Simulation summary

Formula & Space group & Case & experimental value & Functional & Remark & Result \\
\hline
Cr$_2$Fe$_5$Pd$_3$ & #10 & - & - & optB86b-vdW & doubtful & DOS near E$_F$ (about ±0.2 eV) 1.019 states/eV per atom; spin polarization P close to the Fermi level -20.48 %; largest atomic spin magnetic moment 2.773 μ_B \\
Mo (molybdenum) & - & - & volume 15.58 Å³/atom (diffraction) & PBEsol & - & average volume per atom 15.3 Å^3/atom \\
Mg$_3$Nb$_6$O$_{11}$ & #164 & -0.75% (10$\bar{1}$0) biaxial strain & unstrained Mg3Nb6O11 (P-3m1): volume 11.80 Å³/atom (diffraction) & PET-OMat-S (machine-learned potential) & - & average volume per atom 12.1 Å^3/atom \\
Mn$_4$Ni$_5$ & #139 & - & - & PET-OMat-S (machine-learned potential) & not the ground state & bulk modulus B$_0$ 122 GPa \\
CuGeP$_3$Si & #1 & Cm site ordering, fraction of unlike pairs = 71% & - & PBEsol & - & DOS near E$_F$ (about ±0.4 eV) 0.116 states/eV per atom \\
BiF$_3$ (bismuth trifluoride) & #63 & - & - & evGW0@PBEsol & - & computed lowest direct bandgap 7.245 eV; median ħω of optical transitions 10.66 eV \\
Y2PdAg & Fm-3m & - & - & r²SCAN & - & bulk modulus B$_0$ 84 GPa \\
LaAlO3 & Pm-3m & on the lattice of LaTiO3 & - & PBEsol & without LO-TO splitting & highest-frequency Γ mode without LO–TO splitting 547 cm⁻¹ \\